Simulation summary

r2SCAN predicts that Sc11Hg4B20 [P-3m1, No. 164] has a magnetic moment per atom of 0.00 μB/atom.
PET-MAD corrected by r²SCAN, by classical dynamics predicts that disilver selenide [P2_1/c, No. 14] (element: Ag, temperature: 600, vacancies: 0) has a log Ag tracer diffusivity (or upper bound) in the defect-free crystal at 600 K of -4.61 log₁₀ of cm²/s, a log₁₀ Ag-ion conductivity (or upper bound) of the defect-free crystal at 600 K from MD with a DFT-corrected potential of 0.74 S/cm and an Ag diffusion activation energy Ea (pristine crystal, MD with a DFT-corrected MLIP) of 0.10 eV.
r²SCAN+rVV10 predicts that Ca3CdZnAs2S2 [P2/m, No. 10] has a K0 of 62 GPa.
r2SCAN gives the (011) surface of Nb2Mn4Si5 [Ibam] (remark: on (011), with the saddle 0.34 eV below the gas) a r2SCAN NH3(g) dissociative chemisorption barrier of 0.00 eV.
r2SCAN gives Y2NiIr [Fm-3m, No. 225] a volume per atom of 19.6 A^3/atom.
DD-r²SCANH predicts that low quartz (silicon(IV) oxide) has a calculated bandgap of 10.52 eV. Experimentally, it has a band gap of 9.0 eV (quartz, approximate).
r²SCAN+U predicts that Zn3PtW4O16 [P-1, No. 2] has a volume per atom of 11.7 A^3/atom.
RPBE gives the (0001) surface of VCo3Cu [R-3m] (slab: large) a RPBE-calculated hydrogen adsorption energy ΔE_H* of -0.15 eV, a RPBE-calculated sulfur adsorption energy ΔE_S* of -0.95 eV and a DFT-RPBE ΔΔE_ads(H − S) of 0.80 eV.
r2SCAN gives Mn2FeRh4Sb(102) surface [I4_1/amd, No. 141] a γ_surf of 1.65 J m-2.
r2SCAN predicts that Ti32Ge16O [P-6m2, No. 187] (spin polarization neglected) has an enthalpy of formation of -0.62 eV atom⁻¹.
r²SCAN+rVV10 gives LaNd3Ag4Cl16 [P-4, No. 81] an enthalpy of formation of -2.04 eV atom⁻¹.
r2SCAN predicts that PtSi2 [P2_1/c, No. 14] has an energy relative to competing phases of 36 meV/atom and a D(EF) of 0.12 per eV per atom.
r2SCAN predicts that YAlO3 [R-3c] (remark: without LO-TO splitting) has a top zone-centre optical mode of 778 cm-1.
r2SCAN gives Ti18Al5Sn7N9 [P1, No. 1] a K0 of 150 GPa.
r²SCAN+rVV10 gives K2S [P-6] a volume per atom of 30.9 A^3/atom. Experiment gives K2S (Fm-3m) a volume of 33.65 Å³/atom (diffraction).
r2SCAN gives WRu2Os [Ama2, No. 40] an elastic shear modulus of 191 GPa and an elastic modulus (E) of 486 GPa.